Computed values

Formula	Symmetry	System	experimental value	Method	Remark	Result
orthorhombic Ti₃Co intermetallic	Imm2	(100) slab, 5.7 Å film	-	r2SCAN meta-GGA	-	work function φ 3.58 eV
HP2-SiS2	P21/c	Fe substituting for Si (site 2 of 3), 1 in 12	-	HSE06 hybrid DFT	doubtful: the run may have ended in a false, metastable or unconverged electronic or spin state	calculated maximum gap around the Fermi energy 1.216 eV; calculated occupied-unoccupied gap 1.216 eV; net spin magnetic moment per cell 2 μ_B; maximum local spin moment 2.231 μ_B
HfSTe	Pm	-	-	rev-vdW-DF2	-	density of electronic states g(E) within roughly 0.4 eV on either side of the Fermi level 0.185 states/eV per atom
ScPtGa	Pnma	(010) surface, 4.3 Å film	-	r²SCAN+SOC	-	density of electronic states g(E) within roughly 0.2 eV on either side of the Fermi level 0.698 states/eV per atom
monoclinic ordered GaP₀.₆As₀.₄	C2	-	GaP0.6As0.4 (alloy, F-43m): band gap 2.1 eV (300 K)	HSE06@PBE	-	calculated bandgap energy 2.09 eV
monoclinic CrFe₂Pd₈ intermetallic	C2/m	(001) slab, 11.6 Å film	-	DFT (PBEsol)	not the ground state	density of electronic states g(E) within roughly 0.2 eV on either side of the Fermi level 1.101 states/eV per atom; spin polarization ratio near the Fermi energy 0.03 %; maximum local spin moment 3.357 μ_B
hexagonal potassium manganese telluride K₆MnTe₄	P6₃mc	iron substitutional on manganese, 1 in 4	-	HSE06 hybrid DFT	-	calculated occupied-unoccupied gap 2.365 eV; net spin magnetic moment per cell 19 μ_B; maximum local spin moment 4.472 μ_B
monoclinic PtSeTe	C2/m	gallium substitutional on platinum (next to 6 Se), 1 in 12	-	r²SCAN+D3(BJ)	-	density of electronic states g(E) within roughly 0.4 eV on either side of the Fermi level 0.251 states/eV per atom
chalcopyrite copper aluminum disulfide	-	molybdenum substitutional on aluminum, 1 in 8	undoped CuAlS2 (chalcopyrite, I-42d): band gap 3.5 eV (direct)	HSE06 hybrid DFT	-	calculated maximum gap around the Fermi energy 1.340 eV; calculated occupied-unoccupied gap 1.340 eV; net spin magnetic moment per cell 1 μ_B; maximum local spin moment 0.688 μ_B
MgCdS2	P-4m2	(100) surface, 14.2 Å film	-	DFT (PBEsol)	-	electron affinity 4.06 eV
tetragonal cesium gold hydride CsAuH₃	I4/mmm	-	-	vdW-DF2	-	calculated maximum gap around the Fermi energy 2.942 eV; calculated occupied-unoccupied gap 2.942 eV
tetragonal Fe₂PtPd intermetallic	P4/mmm	(110) slab, 3.8 Å film	-	DFT (PBEsol)	-	surface energy 2.30 J/m²
tetragonal MgRhCu₂ intermetallic	P4/mmm	neutral copper-on-rhodium antisite, 32-atom cell, from the pure elements	-	DFT-LDA	doubtful: it includes the strain energy of another functional's geometry	defect formation energy 0.28 eV
W3MoS6Te2	P3m1	neutral S vacancy (site 4 of 6), 36-atom cell	-	r²SCAN+rVV10	doubtful	net spin magnetic moment per cell 0.160 μ_B; maximum local spin moment 0.036 μ_B
monoclinic ordered InAs₀.₂₅Sb₀.₇₅	Pm	-	-	r2SCAN meta-GGA	-	unit cell dimension a 7.486 angstrom; unit-cell edge length b 4.549 angstrom; unit-cell parameter c 7.875 angstrom
orthorhombic Sn₂GeSiO₈	Imm2	bismuth substitutional on tin (site 2 of 2), 1 in 8	-	r2SCAN meta-GGA	-	unit cell dimension a 6.436 angstrom; unit-cell edge length b 6.514 angstrom; unit-cell parameter c 6.020 angstrom; mean dopant–neighbour distance over the 6 closest atoms 2.152 angstrom; per-atom volume change ΔV/V0 1.882 %
CaAu6Si2	P4/mmm	Cu substituting for Au (14-fold site), 1 in 24	-	r2SCAN meta-GGA	-	unit cell dimension a 4.432 angstrom; unit-cell parameter c 8.342 angstrom; mean dopant–neighbour distance over the 14 closest atoms 2.952 angstrom; per-atom volume change ΔV/V0 -0.628 %
orthorhombic Al₅Sb₃Se₃	Pmm2	-	-	HSE06 hybrid DFT	-	calculated maximum gap around the Fermi energy 1.498 eV; calculated occupied-unoccupied gap 1.498 eV
rhombohedral molybdenum nitride Mo₃N₂ (101̄1) surface	R3̄c	4.2 Å film	-	HSE03	-	work function φ 3.78 eV
trigonal tantalum niobium vanadium carbide Ta₄NbV₃C₄	P3m1	neutral native carbon interstitial, 48-atom cell, from the pure elements	-	DFT (PBEsol)	-	defect formation energy -0.82 eV
TaW3N4	P-6m2	C substituting for N (next to 3 Ta and 3 W), 1 in 16	-	DFT (PBEsol)	-	density of electronic states g(E) within roughly 0.4 eV on either side of the Fermi level 0.414 states/eV per atom
tetragonal zirconium silicon telluride	P4/nmm	-	-	HSE03	-	calculated bandgap energy 0.00 eV
NbPd3Zn2	P4/mmm	(110) surface, 6.0 Å film	-	optPBE-vdW	-	density of electronic states g(E) within roughly 0.2 eV on either side of the Fermi level 0.562 states/eV per atom
orthorhombic La₂Ru₃CoGa₄ intermetallic	C222	copper substitutional on ruthenium (site 2 of 3), 1 in 9	-	HSE06 hybrid DFT	doubtful: the average over energy may be far from the value at the Fermi level itself, and can even change the other way	density of electronic states g(E) within roughly 0.4 eV on either side of the Fermi level 0.331 states/eV per atom